Computed values

formula; symmetry; case; theory; remark; result; experimental value
Zr2TaSn; Cmcm; -; PBEsol; -; "density of states within about 0.2 eV of the Fermi energy 0.835 states/eV per atom; shear modulus (VRH average) 45.28 GPa; E_VRH 121.8 GPa; polycrystalline Poisson's ratio ν (Hill average) 0.345; speed of sound (longitudinal, polycrystalline) 4.412 km/s; polycrystalline shear wave velocity 2.147 km/s"; -
Bi2O2Te; I4/mmm; -0.8% biaxial strain in the (110) plane; PBEsol+D3; -; density of states within about 0.2 eV of the Fermi energy 0.063 states/eV per atom; -
Ag4Mg2InGa; P4/mmm; -; PBEsol; -; "density of states within about 0.2 eV of the Fermi energy 0.204 states/eV per atom; shear modulus (VRH average) 27.12 GPa; E_VRH 73.54 GPa; polycrystalline Poisson's ratio ν (Hill average) 0.356; speed of sound (longitudinal, polycrystalline) 3.920 km/s; polycrystalline shear wave velocity 1.854 km/s"; -
tetragonal LaCuAl2Ga; I4mm; (001) in-plane biaxial strain of +3%; HSE06; -; "density of states within about 0.2 eV of the Fermi energy 0.254 states/eV per atom; E_strain 15.35 meV atom⁻¹; average of the two in-plane principal stresses (tension taken as positive) 3.900 GPa"; -
tetragonal NbAg4; I4/m; (001) biaxial strain, ε_∥ = -3%, ε_⊥ = 0; r2SCAN; -; "density of states within about 0.2 eV of the Fermi energy 0.803 states/eV per atom; E_strain 28.51 meV atom⁻¹; average of the two in-plane principal stresses (tension taken as positive) -9.753 GPa"; -
L12 TiPd3; -; -; OFR2; doubtful: the average over energy may be far from the value at the Fermi level itself, and can even change the other way; "density of states within about 0.2 eV of the Fermi energy 0.491 states/eV per atom; mean Fermi speed 2.235 10⁵ m/s"; -
cubic Ni6In2C; Fm-3m; -; HSEsol; -; density of states within about 0.2 eV of the Fermi energy 0.445 states/eV per atom; -
Mn3Pt; Pm-3m; -; PBEsol; -; "density of states within about 0.2 eV of the Fermi energy 1.211 states/eV per atom; mean Fermi speed 3.556 10⁵ m/s; spin polarization near the Fermi level 15.87 %; largest on-site spin moment 0.538 μB"; ordered moment = 3 μB (for Mn, give or take 0.3, at 77 K, by neutron diffraction, on a powder)
tetragonal Nb2Co; I4/mcm; (110) in-plane biaxial strain of +3%; AM05; -; "density of states within about 0.2 eV of the Fermi energy 0.912 states/eV per atom; E_strain 20.44 meV atom⁻¹; average of the two in-plane principal stresses (tension taken as positive) 6.964 GPa"; -
FeSi; Pm-3m; at 9 GPa; MS2; -; density of states within about 0.2 eV of the Fermi energy 0.068 states/eV per atom; -
tetragonal CaMg2Ag2; I4/mmm; -; AM05; -; density of states within about 0.2 eV of the Fermi energy 0.496 states/eV per atom; -
tetragonal ScZrIn; I4mm; -; r2SCAN; -; "density of states within about 0.2 eV of the Fermi energy 0.633 states/eV per atom; mean Fermi speed 3.851 10⁵ m/s; shear modulus (VRH average) 40.11 GPa; E_VRH 103.6 GPa; C11 132.8 GPa; C12 43.88 GPa"; -